r²SCAN gives a sheet of InGaO2 (remark: doubtful) an electron affinity of 5.42 eV.
rigid-ion Morse (force field) predicts that GeSiO4 in Cmmm (remark: without LO-TO splitting) has a highest phonon wavenumber at q = 0 (without LO–TO splitting) of 1003 cm-1.
PBE gives Na2HgI4 in No. 82 ((001) in-plane biaxial strain of +2%) a harmonic average of the effective mass of holes over crystal directions of 1.044 m₀.
PET-MAD-S 1.6 (machine-learned potential) predicts that AuCu3InBi in No. 187 has an average volume per atom of 18.1 Å3/atom.
LDA gives CdInAlO4 in No. 74 (+4.5% (001) biaxial strain, out-of-plane dimension fixed) a harmonic average of the effective mass of holes over crystal directions of 2.104 m₀.
PET-OMAD-S+D3(BJ) (machine-learned potential) gives TiSn3S5Se3 in P3m1 (+2.4% uniaxial strain along [1-100], other dimensions held) a strain-induced change in total energy of 4.604 meV atom⁻¹ and a uniaxial tensile stress (negative in compression) of 2.834 GPa.
r²SCAN predicts that ordered Mg0.25Cd0.25Hg0.5Te in No. 25 has a largest Hg–ligand distance in the first coordination shell of 2.854 Å.
Measurements on AgO4I (I41/a) find a volume of 14.51 Å³/atom (diffraction). PBE+D3(BJ) gives AgO4I in No. 121 an average volume per atom of 16.4 Å3/atom.
PBE gives In2GaAs2Sb in No. 164 ((0001) in-plane biaxial strain of -0.8%) a lattice constant a of 3.965 Å, a unit-cell parameter c of 10.52 Å, a crystallographic density Dx of 6.618 g cm⁻³, a nearest-neighbor distance averaged over all atoms of 2.827 Å, a d_min(Ga–first shell) of 2.733 Å and a largest Ga–ligand distance in the first coordination shell of 2.733 Å.
optB88-vdW gives TaV6N7 in No. 148 (remark: doubtful: it includes the strain energy of another functional's geometry) a formation energy from the elements of -1.40 eV per atom.
RPBE gives Al3In in I4/mmm (-2% biaxial strain in the (001) plane) (remark: doubtful: the k-mesh, or the interpolation on it, may be too coarse) an average volume per atom of 19.6 Å3/atom.
WC gives Zr2Nb4C3N3 in No. 156 ((10-10) in-plane biaxial strain of +2.4%) an average DOS within approximately ±0.4 eV of the Fermi level of 0.326 states/eV per atom.